Calculated properties

PBEsol gives LiAl₃ (I4/mmm) a DOS within ~0.4 eV of EF of 0.344 states/eV per atom.

PBE predicts that ordered TaGe₀.₂₅Si₁.₇₅ (Imm2) (remark: doubtful: it includes the strain energy of another functional's geometry) has a formation energy from the elements of -0.36 eV/atom.

LDA predicts that InAlPAs (Pm) has a V/N of 23.8 Å³/atom.

MACE-MPA-0+D3(BJ) (machine-learned potential) gives a freestanding sheet of PbI₂ (lead iodide) a formation energy from the elements of -0.89 eV/atom.

PBEsol gives NbMoTiVSi₄ (Pmm2) (1:1 superlattice) a DOS within ~0.4 eV of EF of 0.575 states/eV per atom.

PBEsol0 predicts that Cs2V2I3Br3 (P-6m2) (1 + 1 superlattice) has a largest single-site spin moment (m_max) of 2.671 μB.

PBE predicts that hexagonal Gd2O3 (P-3m1) has a calculated energy gap of 2.91 eV. As measured, Gd2O3 (Ia-3) has a band gap of 5.4 eV (at an unstated temperature).

MACE-MPA-0 (machine-learned potential) predicts that YInOSe (Pmm2) has a highest Gamma-point phonon wavenumber of the calculated cell of 436.8 cm^-1.

PBE+D3(BJ) gives NbMoSe₄ (P6̄m2) a V/N of 20.4 Å³/atom.

WC gives MoB₂ (molybdenum diboride) (P6₃/mmc) a DOS within ~0.4 eV of EF of 0.266 states/eV per atom.

MS2 gives TaNbCN (P3m1) (1:1 superlattice) a DOS within ~0.4 eV of EF of 0.483 states/eV per atom.

SevenNet-l3i5 (machine-learned potential) gives a freestanding sheet of Cr₂S₂Se (remark: doubtful: it includes the strain energy of another functional's geometry) a formation energy from the elements of -0.34 eV/atom.

HSE03 gives In₂AlNSb₂ (I4̄m2) a calculated energy gap of 0.00 eV.

rSCAN gives a freestanding sheet of Cd₂AsI (bilayer, parallel stacking, I above a hollow site) (remark: doubtful) an ionization potential of 4.43 eV.

HSE06@PBE predicts that Cd₃ZnTeSSe₂ (Pm) (1:1 superlattice) (remark: doubtful: the cells may differ in a second way, such as a distortion that only some of them made, so their differences needn't come from the stated change) has a calculated energy gap of 1.60 eV.

PBEsol gives Ge₄S₂TeSe (Pm) (2:2 superlattice) an average distance d_avg from Te to the 6 nearest atoms of 2.919 Å and an average distance d_avg from Se to the 6 nearest atoms of 2.809 Å.

PBE+D3(BJ) gives a freestanding sheet of InTe (indium monotelluride) (bilayer, 180° twist, Te on top of Te) an ionization potential of 5.19 eV.

PBE+D3(BJ) gives a freestanding sheet of SnSSe (bilayer, 0° twist, S atop S) an adhesion energy between the two layers of 0.329 J/m^2.

GFN1-xTB (tight binding) gives InAl₂PAs₂ (Imm2) a V/N of 22.8 Å³/atom.

PBEsol gives AlW₂ (Fmmm) a DOS within ~0.4 eV of EF of 0.508 states/eV per atom.

HSE06@PBE gives BaSrZrSnO6 (P4/mmm) (2 + 2 superlattice) a calculated energy gap of 3.67 eV.

SCAN gives a sheet of Bi2S3 an electron affinity (EA) of 5.28 eV.

LDA gives BaPtAs (P63/mmc) a DOS within ~0.4 eV of EF of 0.577 states/eV per atom.

PBEsol predicts that ordered Rb₀.₅Li₀.₅Se (P6₃/mmc) has a D_calc of 3.733 g/cm3, an average distance from each atom to its closest neighbor of 2.833 Å, an a of 5.108 Å, a c of 9.854 Å and an average distance d_avg from Rb to the 6 nearest atoms of 3.197 Å.

PBEsol predicts that HfNbSi₂C₄ (P3m1) (2:2 superlattice) has a V/N of 12.6 Å³/atom.

PBE predicts that PtCoSi2 (Pmc21) has a DOS within ~0.4 eV of EF of 0.264 states/eV per atom.

LDA gives CoNiSi₂Ge₂ (R3̄m) (4:4 superlattice) a DOS within ~0.4 eV of EF of 0.256 states/eV per atom.

PBEsol predicts that GaAlSbAs (Cm) (2 + 2 superlattice) has a calculated energy gap of 0.56 eV.

LDA predicts that MoWGe2Si2 (Amm2) (1 + 1 superlattice) has a formation energy from the elements of -0.27 eV/atom.

PBE+rVV10L gives a freestanding sheet of HfSeTe an electron work function of 4.81 eV.

LAK gives SrEuTl₄ (P6̄m2) (1:1 superlattice) a net magnetization of 1.18 μB/atom.

PBE predicts that MnFeS₂O₈ (C2/m) (1:1 superlattice) has a formation energy from the elements of -1.32 eV/atom.